Simulation summary

Crystal; Space group; Case; Functional; Calculated bandgap energy [eV]; observed
Ga4Co3Mn; P4/mmm; uniaxial [001] strain of +3%, laterally clamped; DFT-HSE06; 0.00; -
Zn2Mg2SSe3; P3m1; +2% uniaxial deformation along [11-20]; B1WC; 2.49; -
InLi3Na2O4; C2; -; DFT-PBEsol; 1.39; -
HgCs2Po2; C2/m; +0.5% uniaxial deformation along [001]; DFT-HSE06; 1.46; -
TiGaAs; P4/nmm; -; DFT-HSE06; 0.00; -
Hf3S5Se; R3; -; HSE06+D3(BJ); 1.45; Hf3S5Se (alloy, P-3m1): band gap = 1.73 eV (300 K, optical absorption edge)
In2Cu2Au2PtPd; C222; -; DFT-HSE06; 0.00; -
AgTi2; I4/mmm; -1% uniaxial deformation along [100]; DFT-HSE06; 0.00; -
T′-La2CuO4; I4/mmm; -2.25% biaxial strain in the (100) plane; PBEsol+DMFT; 0.00; -
Mg3PtSi3Ge2; P-62m; -; DFT-HSE06; 0.00; -
aluminium monotelluride; R3m; pressure: 2 GPa; r²SCANh; 1.29; -
Cu2Ta; Immm; -; DFT-HSE06; 0.00; -
AuSO4; I-4; -; PBEsol+SOC; 0.00; -
tetragonal barium dioxide; I4/mmm; biaxial ε_∥ = -1.5%, (110) plane; GLLB-SC; 5.28; -
AlTi3C; Pm-3m; +1.5% uniaxial deformation along [110]; DFT-r2SCAN; 0.00; -
NbTaAu2Ag4S8; P-4m2; -; DFT-r2SCAN; 1.50; -